Simulation summary

With r2SCAN, we obtain for Mg2PtAg in P4/mmm a C13 of 85.12 GPa, a C33 of 94.60 GPa, a C44 of 65.30 GPa, a Poisson's ratio (Voigt–Reuss–Hill average) of 0.347, a speed of sound (longitudinal, polycrystalline) of 3.892 km/s and a transverse sound velocity v_t of the polycrystalline aggregate of 1.883 km/s.
With r2SCAN, we obtain for Mn3CoB2 in Fmm2 a net magnetization of 1.30 Bohr magnetons per atom.
Calculations on ZnTa2N4 in Fd-3m with r2SCAN (remark: without LO-TO splitting) yield a maximum zone-center phonon frequency (no LO-TO splitting) of 758 cm^-1.
Calculations on GaHgSTe in P-3m1, trigonal with vdW-DF3-opt2 yield an electronic density of states near the Fermi level (within about 0.2 eV) of 0.235 states/eV per atom.
With HSE06, we obtain for BrClIRb in R3m, rhombohedral a calculated bandgap energy of 2.94 eV.
With HSE06, we obtain for MgS2 in Pa-3 (+2% biaxial strain in the (001) plane) a calculated bandgap energy of 3.58 eV.
Calculations on Br3IRb4 in Cmmm, orthorhombic with r2SCAN+SOC (remark: doubtful) yield a hole eff. mass (directional harmonic avg.) of 1.762 m_e.
With PBEsol, we obtain for KHCl2 in I4/mcm (remark: without LO-TO splitting) a maximum zone-center phonon frequency (no LO-TO splitting) of 1013 cm^-1.
Calculations on ScLiSSe in R3m with HSE06 yield a calculated lowest direct bandgap of 3.243 eV.
With PBEsol, we obtain for the silver thallium bismuth oxide Ag3TlBi2O6 in C2/m, monoclinic a formation energy from the elements of -0.66 eV atom⁻¹.
Calculations on the cesium zinc bismuth fluoride CsZnBiF6 in P312, trigonal with HISS yield a volume per atom of 21.1 Å3/atom.
Calculations on CdIn4P4Se in R3m with HSE06 yield a volume per atom of 26.3 Å3/atom.
Calculations on the titanium tin carbide Ti2Sn3C5 in R3m, rhombohedral with DD-RSH-CAM yield a calculated lowest direct bandgap of 2.362 eV.
With PBEsol, we obtain for Y2RuSi2 in P4/mbm an electronic density of states near the Fermi level (within about 0.2 eV) of 0.569 states/eV per atom.
Calculations on the copper tin telluride Cu2SnTe3 in Imm2, orthorhombic with PET-MAD-S 1.6 (machine-learned potential) yield a volume per atom of 28.7 Å3/atom.
With GFN1-xTB (tight binding), we obtain for beta-Ga2O3 in C2/m, monoclinic (+2% [010] uniaxial strain) a volume per atom of 11.3 Å3/atom. Experiment gives unstrained Ga2O3 (C2/m) a volume of 10.44 Å³/atom (273 K, diffraction).
With HSE06, we obtain for the cadmium tin selenide Cd3SnSe4 in I-42m, tetragonal (-2% [100] uniaxial strain) (remark: without LO-TO splitting) a maximum zone-center phonon frequency (no LO-TO splitting) of 171 cm^-1.
Calculations on KBa2BiO5 in Immm with MACE-MPA-0 (machine-learned potential) yield a lowest Γ-point phonon frequency excluding acoustic modes (imaginary reported as negative) of -71.17 cm^-1.
With r2SCAN, we obtain for Au4Cu intermetallic in I4/mmm, tetragonal a room-temperature resistivity of 3.3 μΩ-cm.
Calculations on the indium gallium aluminum phosphide In3GaAlP5 in Cm, monoclinic with LDA yield an electron effective mass m* of 0.09 m_e.
With LDA, we obtain for Cu2STe in R3m, rhombohedral a volume per atom of 19.5 Å3/atom.
Calculations on the magnesium lead tin sulfide MgPb3SnS5 in R3m, rhombohedral with HSE06 yield a volume per atom of 24.3 Å3/atom.
Calculations on PdCu3 intermetallic in I4/mmm, tetragonal with r2SCAN yield a volume per atom of 12.4 Å3/atom. When PdCu3 (P4/mmm) is measured, the volume is 12.50 Å³/atom (diffraction).
Calculations on Hf4S5Te3 in P3m1, trigonal with rVV10 yield an electronic density of states near the Fermi level (within about 0.4 eV) of 0.282 states/eV per atom, a Voigt–Reuss–Hill shear modulus of 18.39 GPa, a VRH-averaged elastic modulus E of 46.73 GPa, a C11 of 99.48 GPa, a C12 of 22.06 GPa and a C13 of 13.40 GPa.